First-principles data

crystal  symmetry  case  functional  remark  result  experimental value
MoTe₂  -  2D form, uniaxially strained in-plane by +3%, normal to a shortest lattice vector  PW91  -  electron affinity 3.83 eV  -
RuSe2  Pa-3  -  SevenNet-l3i5 (machine-learned potential)  -  lowest optical phonon at the zone centre (negative if imaginary) 83.36 cm⁻¹  -
CuAlSSe  R3m  -2.25% biaxial strain in the (11-20) plane  LDA  -  volume 18.7 Å³/atom  -
PtNiS2  Pmmm  +3% biaxial strain in the (001) plane  SevenNet-l3i5 (machine-learned potential)  -  volume 18.1 Å³/atom  -
monoclinic ordered Ge₀.₇₅Si₁.₂₅C  Pm  +1.6% biaxial strain parallel to (100), zero out-of-plane strain  r2SCAN  -  mean distance to the nearest neighbour 1.953 Å; shortest distance from Si to its first shell of neighbours 1.851 Å; longest distance from Si to its first shell of neighbours 2.495 Å  -
trigonal VNb₃Se₄Te₄  P3m1  -  PBE+D3(BJ)  -  largest spin moment on one atom 0.757 μB  -
tetragonal Co₂KSe₂  I4/mmm  under 1.5 GPa  PET-OMat-S (machine-learned potential)  -  volume 19.6 Å³/atom  -
cubic Sn₂Na  Fd3̄m  -  PBE+D3(BJ)  doubtful  density of states within about 0.4 eV of the Fermi level 0.561 states/eV per atom  -
monoclinic ZrSiC₂  Cm  -  TPSS  -  mean electron mass 0.64 m_e  -
tetragonal Al₂Sc₄GaN₇  I4mm  +2.25% isotropic strain within the (110) plane  LAK  -  calculated band gap 0.98 eV  -
ScInGaN3  C2/c  -  r2SCAN  -  volume 11.2 Å³/atom  -
rhombohedral NbCuO₃  R3c  -  PBE  -  density 5.963 g/cm³; lattice constant a 5.234 Å; lattice constant c 14.40 Å; shortest distance from Cu to another atom 2.006 Å  -
monoclinic ordered Ge₀.₂₅Si₀.₇₅O₂  C2  -  MACE-MPA-0 (machine-learned potential)  -  volume 15.7 Å³/atom  -
trigonal Ta₂Hf₃  P3m1  -  PET-OMAD-S (machine-learned potential)  -  lowest optical phonon at the zone centre (negative if imaginary) -31.70 cm⁻¹  -
orthorhombic NiPdGe₂  Pmn2₁  +1.5% biaxial strain parallel to (001), zero out-of-plane strain  PET-OMat-S (machine-learned potential)  -  energy relative to the unstrained cell 5.709 meV/atom; mean in-plane stress, positive in tension 3.846 GPa  -
GaS  -  2D form, uniaxial Δa/a_0 = -0.8%, with a the shortest lattice vector  PW91  -  ionization energy 6.30 eV  -
Ga6PN5  P31m  -  PBE  -  calculated band gap 1.36 eV  -
8H-SiC  P6₃mc  +1% isotropic strain within the (0001) plane  MEAM (force field)  -  energy relative to the unstrained cell 3.498 meV/atom; mean in-plane stress, positive in tension 5.347 GPa  -
rock-salt SrO  -  -  revPBE+D3(BJ)  -  energy of formation -2.84 eV/atom  formation enthalpy -592 kJ/mol (298 K, Kubaschewski thermochemical tables)
B2 ZnNi  -  -  LDA  -  volume 11.1 Å³/atom  volume 12.30 Å³/atom (diffraction)
orthorhombic MoTiK₂O₆  Amm2  -  PBEsol  doubtful  hole mass (harmonic mean over directions) 1.801 m_e  -
Pb2CaMoO6  Fm-3m  -  r2SCAN  doubtful  hole mass (harmonic mean over directions) 1.919 m_e  -
MnPTe3  C2/m  -  SCAN  doubtful: it includes the strain energy of another functional's geometry  energy of formation -0.11 eV/atom  -
tetragonal In₄NPAs₂  I4̄  -  MACE-MPA-0+D3(BJ) (machine-learned potential)  -  elastic constant C44 36.30 GPa; Poisson's ratio (Hill average) 0.343; Vickers hardness (empirical estimate) 3.960 GPa; longitudinal speed of sound in a polycrystal 4.376 km/s; transverse speed of sound in a polycrystal 2.142 km/s; elastic Debye temperature 249.2 K  -